First-principles data

According to LDA, Ga$_{4}$N$_{2}$PSb [Cm] has a density of electronic states g(E) within roughly 0.2 eV on either side of the Fermi level of 0.259 states/eV per atom.
At the HSE06 level, YLuCuO$_{2}$ [I4mm] shows a density of electronic states g(E) within roughly 0.2 eV on either side of the Fermi level of 0.162 states/eV per atom.
At the HSE06 level, ZrCuAl [P63/mmc] shows a density of electronic states g(E) within roughly 0.2 eV on either side of the Fermi level of 0.565 states/eV per atom.
According to HSE06+D3(BJ), HfSeTe [P3m1] (under an applied pressure of 1.5 GPa) has a density of electronic states g(E) within roughly 0.2 eV on either side of the Fermi level of 0.160 states/eV per atom.
According to r²SCAN, In$_{2}$SnSb [R3m] has a density of electronic states g(E) within roughly 0.2 eV on either side of the Fermi level of 0.446 states/eV per atom, a mean carrier speed at the Fermi energy of 8.216 10⁵ m/s, a Drude ħω_p (rms average over x, y and z) of 6.158 eV, a bare in-plane plasma frequency ω$_{p}$,ab of 5.026 eV, an intraband plasma energy for polarisation parallel to the c axis of 7.953 eV and a (ρλ)_avg over directions of 13.14 10⁻¹⁶ Ω m².
According to r²SCAN, Ni$_{4}$AgSb [C2/m] has a density of electronic states g(E) within roughly 0.2 eV on either side of the Fermi level of 0.813 states/eV per atom.
According to HSE06, Ta$_{3}$Mo$_{5}$ [C2] has a density of electronic states g(E) within roughly 0.2 eV on either side of the Fermi level of 0.418 states/eV per atom.
In the lab, CuInSe2 (I-42d) shows a shear modulus of 21.81 GPa (polycrystal, 295 K, from pulse-echo speeds of sound) and a Young's modulus of 58.94 GPa (polycrystal, 295 K, from pulse-echo speeds of sound). At the PBEsol level, CuInSe$_{2}$ (copper indium selenide) [R3m] shows a density of electronic states g(E) within roughly 0.2 eV on either side of the Fermi level of 0.129 states/eV per atom, a G$_{Hill}$ of 19.21 GPa, a polycrystalline Young's modulus (Hill) of 52.03 GPa, a c$_{11}$ of 94.16 GPa, a c$_{12}$ of 51.83 GPa and a c$_{13}$ of 35.44 GPa.
According to WC, cubic Pt$_{3}$Al ((001)-plane biaxial strain: -3.6%) has a density of electronic states g(E) within roughly 0.2 eV on either side of the Fermi level of 0.649 states/eV per atom and a mean carrier speed at the Fermi energy of 3.884 10⁵ m/s.
According to AM05, Zr$_{5}$Cr [Cmmm] has a density of electronic states g(E) within roughly 0.2 eV on either side of the Fermi level of 1.617 states/eV per atom, a near-E$_{F}$ spin polarization of -22.98 % and a maximum atom-resolved spin moment of 1.927 Bohr magnetons.
At the r²SCAN level, MoGe$_{2}$ (molybdenum digermanide) [Fddd] (at the lattice parameters of TiGe$_{2}$) shows a density of electronic states g(E) within roughly 0.2 eV on either side of the Fermi level of 0.191 states/eV per atom.
At the LDA (VWN) level, VTaGe4 [C2/m] (at 20 GPa) shows a density of electronic states g(E) within roughly 0.2 eV on either side of the Fermi level of 0.314 states/eV per atom.
According to r2SCAN+D3(BJ)-ATM, Ta$_{5}$V [P4/mmm] (-1.5% axial strain in the [110] direction) has a density of electronic states g(E) within roughly 0.2 eV on either side of the Fermi level of 1.395 states/eV per atom, a strain energy per atom of 1.773 meV atom⁻¹ and a uniaxial normal stress (compression negative) of -2.377 GPa.
According to PBEsol+SOC, CaYCuGa [F$\bar{4}$3m] has a density of electronic states g(E) within roughly 0.2 eV on either side of the Fermi level of 0.597 states/eV per atom and a mean carrier speed at the Fermi energy of 4.643 10⁵ m/s.
At the rVV10 level, Zr$_{2}$CAs [R3m] shows a density of electronic states g(E) within roughly 0.2 eV on either side of the Fermi level of 0.692 states/eV per atom and a mean carrier speed at the Fermi energy of 3.365 10⁵ m/s.
According to PBEsol, RuPt [P4/mmm] has a density of electronic states g(E) within roughly 0.2 eV on either side of the Fermi level of 1.368 states/eV per atom and a mean carrier speed at the Fermi energy of 4.896 10⁵ m/s.